{"formula": "Ni3Si", "sg": "Pm-3m", "case": "+2% uniaxial strain along [110]", "xc": "HSE03", "remark": "without LO-TO splitting", "top zone-centre optical mode [cm⁻¹]": 330}
{"formula": "Hg₂SeTe", "sg": "P3m1, no. 156", "case": "lattice fixed to that of Cd₂SeTe", "xc": "DFT (r2SCAN)", "remark": "without LO-TO splitting", "top zone-centre optical mode [cm⁻¹]": 172}
{"formula": "Zr₂MoC₂N", "sg": "P-3m1, no. 164", "xc": "PET-OMAD-S (machine-learned potential)", "remark": "without LO-TO splitting", "top zone-centre optical mode [cm⁻¹]": 648}
{"formula": "PbZnSnTe₃", "sg": "Imm2, no. 44", "xc": "MACE-MPA-0 (machine-learned potential)", "remark": "without LO-TO splitting", "top zone-centre optical mode [cm⁻¹]": 117}
{"formula": "HfMoSn₂S₈", "sg": "C2/m, no. 12", "case": "(010) in-plane biaxial strain of +1.5%", "xc": "DFT (PBEsol)", "remark": "without LO-TO splitting", "top zone-centre optical mode [cm⁻¹]": 334}
{"formula": "Hg₂SnGeP₄", "sg": "I-4, no. 82", "xc": "DFT (r2SCAN)", "remark": "without LO-TO splitting", "top zone-centre optical mode [cm⁻¹]": 363}
{"formula": "rhombohedral perovskite lanthanum aluminium oxide", "case": "sheared by +1.5% between the [1-100] and [11-20] axes", "xc": "DFT (r2SCAN)", "remark": "without LO-TO splitting", "top zone-centre optical mode [cm⁻¹]": 766}
{"formula": "spinel MgV₂O₄", "sg": "Fd-3m, no. 227", "case": "under uniaxial strain of -0.8% in the [001] direction", "xc": "DFT (r2SCAN)", "remark": "not the ground state; doubtful: the result may have an error that comes from the set-up or the analysis; without LO-TO splitting", "top zone-centre optical mode [cm⁻¹]": 705}
{"formula": "Pt₂Fe₇", "sg": "P-31m, no. 162", "xc": "PET-OMat-S (machine-learned potential)", "remark": "without LO-TO splitting", "top zone-centre optical mode [cm⁻¹]": 251}
{"formula": "Li₂MgZnBi₂", "sg": "P-4m2, no. 115", "xc": "DFT (PBEsol)", "remark": "without LO-TO splitting", "top zone-centre optical mode [cm⁻¹]": 322}
{"formula": "HfPdZnSi₂", "sg": "I-4m2, no. 119", "xc": "DFT (PBEsol)", "remark": "without LO-TO splitting", "top zone-centre optical mode [cm⁻¹]": 552}
{"formula": "MgY₃C", "sg": "Pm-3m, no. 221", "xc": "SevenNet-0 (machine-learned potential)", "remark": "without LO-TO splitting", "top zone-centre optical mode [cm⁻¹]": 337}
{"formula": "rhombohedral germanium(II) telluride", "case": "under uniaxial strain of +1% in the [11-20] direction", "experimental value": "unstrained GeTe (R3m): highest zone-centre phonon 123 cm⁻¹ (Raman)", "xc": "DFT (r2SCAN)", "remark": "without LO-TO splitting", "top zone-centre optical mode [cm⁻¹]": 156}
{"formula": "Rb₂HgSiSe₄", "sg": "I-42m, no. 121", "xc": "BLYP", "remark": "without LO-TO splitting", "top zone-centre optical mode [cm⁻¹]": 369}
{"formula": "Mg₂Hf₂Ti", "sg": "I4/mmm, no. 139", "xc": "DFT (PBEsol)", "remark": "without LO-TO splitting", "top zone-centre optical mode [cm⁻¹]": 248}
{"formula": "manganese aluminum", "sg": "Pm-3m, no. 221", "case": "(110) in-plane biaxial strain of -0.8%", "xc": "MACE-MPA-0 (machine-learned potential)", "remark": "without LO-TO splitting", "top zone-centre optical mode [cm⁻¹]": 277}